Calculated properties

Formula & Space group & Case & Functional & Volume per atom [Å³ per atom] & experiment \\
\hline
TaRu5Si4 & P4/mmm & -1.5% biaxial strain in the (110) plane & HSE06 & 12.7 & - \\
K2PBr5 & I4mm & - & SevenNet-l3i5 (machine-learned potential) & 35.6 & - \\
SrMgGaAl2 & Imm2 & - & GGA-PBEsol & 22.3 & - \\
Ge3SSeTe & Cm & - & PET-OMat-S (machine-learned potential) & 24.7 & - \\
Cd2SeTe & P-4m2 & - & SG4 & 31.2 & - \\
Mg4NiRh & P2/m & - & r²SCAN & 16.7 & - \\
MoTaSe4 & P-6m2 & - & HSE06+D3(BJ) & 19.7 & - \\
Mo2AuC & R3m & - & PET-OMAD-S (machine-learned potential) & 13.5 & - \\
MgAg2SnSe4 & I-42m & - & r²SCAN & 27.4 & - \\
Ta7Mo & Cmmm & (010) biaxial strain, ε = -2.4% & HSE06 & 17.4 & - \\
CdSnF6 & P312 & - & PET-MAD-S 1.6 (machine-learned potential) & 14.6 & CdSnF6 (R-3): volume = 15.06 Å³/atom (diffraction) \\
InGa3Al2P6 & Pmm2 & - & GFN1-xTB (tight binding) & 22.5 & - \\
MgHgTe2 & Pmn21 & - & HSE06 & 34.5 & - \\
NaTi2BiO6 & R3 & - & r2SCAN+D3(BJ)-ATM & 11.6 & - \\
BSi2As & I-42d & (100) biaxial strain, ε = -0.5% & MACE-MPA-0 (machine-learned potential) & 16.1 & - \\
MgSrAu2Zn2 & P-3m1 & - & LDA & 19.9 & - \\
Al3PAsSb & C2221 & - & r²SCAN & 24.0 & - \\
Cu2ZnPbSe4 & I-4 & - & GGA-PBEsol & 23.4 & - \\
InSb & - & - & WC & 35.2 & volume = 34.12 Å³/atom (diffraction) \\
Rb2InBr5 & P4/mmm & - & SOGGA11 & 48.8 & - \\
Pb2Si3C4Ge & I-4m2 & - & TM & 15.0 & - \\
B4N3P & Cm & - & r²SCAN & 7.3 & - \\
Na2CuPS4 & I-4 & - & LDA & 19.6 & - \\
GaAlSb2 & R3m & - & PET-OMAD-S (machine-learned potential) & 28.8 & - \\
Sc4PAsSb2 & P2/m & - & PET-OMat-S (machine-learned potential) & 22.4 & - \\
InTe & R3m & - & r2SCAN+D3(BJ) & 36.0 & InTe (Fm-3m): volume = 29.22 Å³/atom (diffraction) \\
MgMoPd6 & P4/mmm & - & LAK & 16.1 & - \\
GaAs & P42/mnm & (001) biaxial strain, ε = +2.4% & r²SCAN & 24.9 & unstrained GaAs (F-43m): volume = 22.59 Å³/atom (diffraction) \\
GaF & Imma & - & HSE06+D3(BJ) & 17.0 & - \\
In5PSb4 & R3m & (0001) biaxial strain, ε = -1.5% & GGA-PBEsol & 32.0 & - \\
Zn3TaVO8 & Cmc21 & - & r²SCAN & 11.6 & - \\
Ti5Ta & P-62m & - & GGA-PBEsol & 16.9 & - \\